Within DFT (r2SCAN), HfNiSi [F-43m] (at 8 GPa) (remark: without LO-TO splitting) is found to have a top zone-centre optical mode of 333 cm^-1.
Within DFT-PBEsol, ordered Ge0.75Si0.25 [R3m] (remark: without LO-TO splitting) is found to have a top zone-centre optical mode of 394 cm^-1.
Within DFT (r2SCAN), NaI [Fm-3m] (-3% uniaxial strain along [111]) (remark: doubtful: differences from other cells or methods may come from unequal k-meshes, smearings or other settings; without LO-TO splitting) is found to have a top zone-centre optical mode of 119 cm^-1. In experiments on NaI (Fm-3m), the highest zone-centre phonon is 115 cm⁻¹ (film, far-infrared transmission).
Within GFN1-xTB (tight binding), Al4PAs2Sb [Pmm2] (on the lattice of Ga4PAs2Sb) (remark: without LO-TO splitting) is found to have a top zone-centre optical mode of 342 cm^-1.